With DSH, we obtain for trigonal S [P3$_{2}$21] (ε = +1.5% along [0001], all other strain components zero) a calculated minimum direct band gap of 4.194 eV. Calculations on Ta2IrCo5 [Amm2] with PET-OMat-S (machine-learned potential) yield an average volume per atom of 12.6 Å³/atom. With DFT-HSE06, we obtain for rhombohedral Zn$_{2}$NiSr [R3m] a ΔH$_{f}$ of -0.20 eV/atom. With optPBE-vdW, we obtain for Be2Cd2SeTe3 [Fmm2] an average volume per atom of 27.7 Å³/atom. Calculations on trigonal SiBiS$_{3}$ [P$\bar{3}$1m] with HSE06+D3 yield a softest optical mode frequency at q = 0 (negative if unstable) of 27.57 cm^-1. With DFT (LDA), we obtain for cubic Ag$_{5}$Sr [F$\bar{4}$3m] (at a pressure of 1.5 GPa) an average volume per atom of 19.0 Å³/atom. Experiment gives Ag5Sr (P6/mmm) at ambient pressure a volume of 21.29 Å³/atom (diffraction). Calculations on rhombohedral In$_{2}$Sc$_{2}$O [R$\bar{3}$m] with MACE-MPA-0 (machine-learned potential) yield an average volume per atom of 19.0 Å³/atom. With DFT-HSE06, we obtain for tetragonal HgTiHf [P4/nmm] a softest optical mode frequency at q = 0 (negative if unstable) of 63.86 cm^-1.